Ca3Ir4Ge4 (Immm, #71)
functional: DFT (r2SCAN)
calculated band-gap energy: 0.00 eV
experiment: Ca3Ir4Ge4 (I-43m): band gap = 0 eV (a metal, no gap)

Ra2EuTeO6 (Fm-3m)
functional: DFT (r2SCAN)
DOS at the Fermi level: 0.10 per eV per atom

Ca2YMg9 (R-3m, #166)
functional: DFT (r2SCAN)
DOS at the Fermi level: 0.56 per eV per atom

Sr2GaSnAs (P21/m)
functional: r²SCAN+rVV10
abs. cross section per particle volume (small sphere in water, 400–700 nm): 14 μm²/μm³
abs. cross section per particle volume (small sphere in water, 700–1350 nm): 3.8 μm²/μm³